DFT results

| compound | symmetry | case | functional | remark | result | lab value |
|---|---|---|---|---|---|---|
| CoRh2S2Se2 | Imma, #74 | - | GGA-PBEsol | - | volume 16.6 Å³ per atom | - |
| C26H8Br2F14N2O4 | P-1 | - | DFT-LDA | - | mean electron mass 2.06 electron masses | - |
| Hg6S2SeTe3 | P3m1 | - | PET-OMat-S (machine-learned potential) | - | lowest optical phonon at the zone centre (negative if imaginary) 12.95 cm⁻¹ | - |
| As2CsO7V | C2, #5 | +4.5% biaxial strain in the (010) plane | AK13 | - | largest spin moment on one atom 1.966 μB | - |
| La2GeBr2 | P-3m1 | +2.25% shear strain between [1-100] and [11-20] | PBEsol+D3(BJ) | doubtful: the gap is so narrow that the bands may be inverted | mean electron mass 0.23 electron masses | - |
| HfVS3Se | Pm | - | r²SCAN | - | calculated band gap 0.00 eV | - |
| Cd3V | Pm-3m, #221 | - | SCAN | not the ground state | density of states within about 0.2 eV of the Fermi level 0.635 states/eV per atom; mean Fermi velocity 5.007 10⁵ m/s; spin polarisation near the Fermi level 24.80 %; largest spin moment on one atom 2.731 μB | - |
| ordered K2Na0.5Li0.5BP2 | Cm, #8 | - | GGA-PBEsol | - | onset of strong absorption (10 per μm) 2.294 eV; reflectance at 589 nm 27.81 %; refractive index at 589 nm 3.226; extinction coefficient at 589 nm 0.123; refractive index at 193 nm 1.610; extinction coefficient at 193 nm 1.605 | - |
| Pb2STe2Zn | I4/mmm, #139 | on the lattice of Pb2CdSTe2 | HSE | - | calculated smallest direct gap 1.600 eV | - |
| ordered Mg0.25Hg0.75S | R3m, #160 | +2% uniaxial strain along [1-100], other dimensions held | TM | doubtful: the gap is so narrow that the bands may be crossed or inverted | calculated band gap 0.14 eV | - |
| BiSbSe2Te2 | Cm, #8 | - | r²SCAN | - | calculated smallest direct gap 0.998 eV | - |
| Nb5V4 | I4/mmm, #139 | - | PET-OMat-S (machine-learned potential) | without LO-TO splitting | top optical phonon 209 cm⁻¹ | - |
| Co4NiCu3 | R-3m | -0.5% biaxial strain in the (10-10) plane | PET-OMat-S (machine-learned potential) | - | volume 11.1 Å³ per atom | - |
| ordered AlGaS2.5Se0.5 | C2, #5 | +1.5% biaxial strain in the (001) plane | r²SCAN | - | volume 18.6 Å³ per atom | - |
| Ga3Ge2O14Sr3Ta | P321, #150 | - | MACE-MPA-0 (machine-learned potential) | - | bulk modulus 86 GPa | - |
| Al8AuPd7 | Cm, #8 | - | r²SCAN | - | calculated band gap 0.00 eV | - |
| ordered Hg0.5Zn0.5S0.25Se0.75 | R3m, #160 | - | PET-OMAD-S (machine-learned potential) | - | shear modulus (Hill average) 19.48 GPa; Young's modulus (Hill average) 52.39 GPa; elastic constant C11 81.13 GPa; elastic constant C12 39.07 GPa; elastic constant C13 40.30 GPa; elastic constant C33 108.5 GPa | - |
| SrRh4P3 | P4/mmm | +3.6% shear strain between [110] and [001] | PBEsol+DMFT | - | largest lasting moment of a d shell in the paramagnet 0.017 μB; largest instantaneous moment of a d shell 1.199 μB; mass enhancement of the quasiparticles 1.059 | - |
| ordered Ge0.5Sn0.25Si0.25O2 | Pmmm, #47 | - | TPSS | doubtful: it includes the strain energy of another functional's geometry | energy of formation -1.89 eV per atom | - |
| L10 FeNi | - | +3.38% shear strain between [100] and [001] | DFT-LDA | - | net moment 1.53 μB per atom | unstrained Fe0.5Ni0.5 (alloy, Fm-3m): saturation moment per atom 1.65 μB (magnetisation) |
| Pt | Fm-3m | - | r²SCAN | - | density of states within about 0.2 eV of the Fermi level 1.746 states/eV per atom; mean Fermi velocity 4.385 10⁵ m/s; shear modulus (Hill average) 49.88 GPa; Young's modulus (Hill average) 141.0 GPa; elastic constant C11 330.3 GPa; elastic constant C12 243.9 GPa | shear modulus 62.2 GPa, Young's modulus 167 GPa (293 K), C11 347 GPa (fcc), C12 251 GPa (cubic, single crystal, 298 K) |
| Hg2O4S | P2/c, #13 | -0.8% uniaxial strain along [010] | rev-vdW-DF2 | - | calculated smallest direct gap 2.529 eV | - |
| BMnZn | Cmmm, #65 | - | r2SCAN+rVV10 | - | volume 10.8 Å³ per atom | - |
| AuCd6 | R-3, #148 | on the lattice of Cd6Cu | PBEsol+SOC | - | density of states within about 0.2 eV of the Fermi level 0.279 states/eV per atom | - |
| Co6FeMn | Cmmm, #65 | - | GGA-PBEsol | doubtful | density of states within about 0.2 eV of the Fermi level 1.387 states/eV per atom; spin polarisation near the Fermi level -30.05 %; shear modulus (Hill average) 124.5 GPa; Young's modulus (Hill average) 307.3 GPa; largest spin moment on one atom 1.904 μB; Poisson's ratio (Hill average) 0.234 | - |
| Ge2Bi2Se5 | - | sheet | r²SCAN | - | mean electron mass 0.13 electron masses | - |
| NbMoN2 | P-6m2 | - | HSE | - | density of states within about 0.2 eV of the Fermi level 0.377 states/eV per atom; mean Fermi velocity 5.561 10⁵ m/s | - |
| WTiSi2 | Pmn21 | - | GGA-PBEsol | - | density of states within about 0.2 eV of the Fermi level 0.487 states/eV per atom | - |
| Cu2Ru | Cmcm, #63 | - | r²SCAN | - | density 10.18 g/cm³; mean distance to the nearest neighbour 2.477 Å; lattice constant a 7.972 Å; lattice constant b 4.432 Å; lattice constant c 4.215 Å; mean distance from the Ru site to its 12 nearest neighbours 2.604 Å | - |
| OP3TaY2 | Immm, #71 | - | SevenNet-0 (machine-learned potential) | - | volume 20.3 Å³ per atom | - |
| B6CrV2 | P6/mmm, #191 | - | r²SCAN | - | density of states within about 0.2 eV of the Fermi level 0.393 states/eV per atom; spin polarisation near the Fermi level -0.25 %; largest spin moment on one atom 1.774 μB | - |
| Cl4GeLi2 | I4/mmm, #139 | on the lattice of Li2GeBr4 | HSE | - | mean electron mass 0.30 electron masses | - |